According to r²SCAN, Nb₄FeP (P4/nbm) has a volume of 15.8 Å³ per atom.
At the r²SCAN level, ThNi5Ge2 (Immm) (no spin) shows a density of 9.70 g/cm³, a cohesive energy of 5.03 eV/atom and a states at Fermi level of 0.892 per eV per atom.
At the diffusion Monte Carlo on cohesion (with LDA's fixed nodes, against r2SCAN) level, Ca3MgSi2O8 (P21/c) shows a correction by diffusion Monte Carlo to the cohesive energy of -0.02 eV per atom.
At the HSE level, BaMg₂O₃ (Immm) shows a calculated band gap of 4.71 eV.
According to diffusion Monte Carlo on cohesion (with LDA's fixed nodes, against r2SCAN), rock-salt CaO has a correction by diffusion Monte Carlo to the cohesive energy of -0.17 eV per atom.
At the r²SCAN level, Sc₆Au₅Cd (112) (Cmmm) shows a surface energy of 1.30 J/m².
According to r²SCAN, Hf₂ZnC (P6₃/mmc) has a density of 11.07 g/cm³, an energy above competing phases of 99 meV/atom, a cohesive energy of 6.06 eV/atom and a states at Fermi level of 0.43 per eV per atom.
At the r²SCAN level, BaLu₂S₄ (100) (Pnma) shows an ionization potential of 3.89 eV.
At the r2SCAN+rVV10 level, the (112) surface of Ca2Sb (I4/mmm) shows a work function of 3.07 eV.
At the AFQMC on cohesion (against r2SCAN+rVV10) level, chalcopyrite BeGeP₂ shows a correction by AFQMC to the cohesive energy of -0.10 eV per atom.
According to r²SCAN, half-Heusler MgNiBi (100) (non-spin-polarized) has a surface energy of 1.05 J/m².
According to Boltzmann equation in PET-OMat, on a structure that the potential relaxed and DFT didn't, hexagonal YMnO₃ (P6₃cm) (temperature: 300) has a mean width of the phonons, as a share of their frequency, at 300 K by the Boltzmann equation in a learned potential of 2.29 %, a share of the lattice thermal conductivity that is tunnelling between modes at 300 K by the Boltzmann equation in a learned potential of 6.29 %, a share of the heat-carrying phonons' scattering that is by four-phonon collisions at 300 K by the Boltzmann equation in a learned potential of 4.3 % and a free path beyond which half of the heat is carried at 300 K by the Boltzmann equation in a learned potential of 62.3 nm.
At the r²SCAN level, ScMg₂Zn (F4̄3m) shows a calculated band gap of 0.00 eV.
At the r²SCAN level, Mg2RuH6 (Fm-3m) shows a net magnetic moment of 0.00 μB per atom.
According to HSE, K₆Na₂MnW₆O₂₄·12H₂O (R3̄m) has a bulk modulus in HSE06 of 33 GPa, a shear modulus in HSE06 of 12 GPa and a Young's modulus in HSE06 of 32 GPa.
At the HSE06 with spin-orbit coupling level, Ga₈BiAs₇ (F4̄3m) shows a narrowing of HSE06's band gap by spin-orbit coupling of 0.32 eV.
Experimentally, YVO3 (Pnma) has a band gap of 1.5 eV (orthorhombic perovskite, G-type spin and C-type orbital order, single crystal, 10 K, reflectivity with Kramers-Kronig analysis). At the r2SCANh level, orthorhombic YVO₃ shows a band gap by r2SCANh of 1.64 eV and an excess of the least direct gap over the band gap by r2SCANh of 0.02 eV.
According to r²SCAN, Lu₃Os₄Si₁₃ (Pm3̄n) has a net magnetic moment of 0.00 μB per atom.
According to r²SCAN, TaCoB2 (Pnma) has a shear modulus of 194 GPa and a Young's modulus of 482 GPa.
According to derived from the RPA on formation and cohesion (on r2SCAN's orbitals), TaBO4 (I41/amd) has a formation energy per O atom by the RPA of -4.35 eV.
According to r2SCAN+DMFT at 600 K with a fixed double counting, Y₂Fe₅Ni₃B₂ (P6mm) has a magnetic ions' share of the states at the poorer edge of the gap by DMFT, taken as 0 if there is no gap or a wide band sets it of 0.00 %.
According to r²SCAN, Ca₄AsBr₅ (C2/m) has a net magnetic moment of 0.00 μB per atom.
At the HSE level, Na₅GaGe₂ (P2₁/m) shows a calculated least direct gap of 0.99 eV and a calculated band gap with spin-orbit coupling of 0.39 eV.
At the r²SCAN level, MnCo₃Ga₂ (Cmmm) shows a bulk modulus of 169 GPa.
At the diffusion Monte Carlo on cohesion (with LDA's fixed nodes) level, LiSiB (P63mc) shows a cohesive energy by diffusion Monte Carlo of 4.18 eV per atom.
According to a photovoltaic cell's simulation (drift-diffusion, with HSE06's gap and AMSET on r2SCAN's bands), CdAlAsSe (Pmn2₁) (light: lamp, lifetime: 1, gap: HSE06, bands: semilocal) has a cell efficiency under the lamp of 22.11 %, an open-circuit voltage under the lamp of 0.97 V, a short-circuit current per watt under the lamp of 289 mA/W and a fill factor under the lamp of 79 %.
According to AFQMC on cohesion (with the RPA's size correction), anti-Ruddlesden–Popper Ca₄Bi₂O has a cohesive energy by AFQMC of 3.82 eV per atom and a share of the cohesive energy that comes from correlation of 38.9 %.
According to r²SCAN, NiRh₆Ga₅ (112) (Immm) has a surface energy of 1.92 J/m².
At the a learned potential (on structures that it relaxed and DFT didn't) level, LiAsTeO6 (P-31c) (ion: Li, by: vacancy, directions: 1) shows a migration barrier for Li by vacancies along the easiest path, by a learned potential of 1.05 eV.
According to r²SCAN, FeGe (201) (C2/m) has a surface energy of 1.33 J/m².
According to r²SCAN, CsCO₂F (P2₁/m) has a density of 2.99 g/cm³, an energy above competing phases of 2 meV/atom and a cohesive energy of 4.93 eV/atom.
At the rev-vdW-DF2 level, C₂Cl₄F₂ (C2/m) shows a formation energy of -0.73 eV per atom.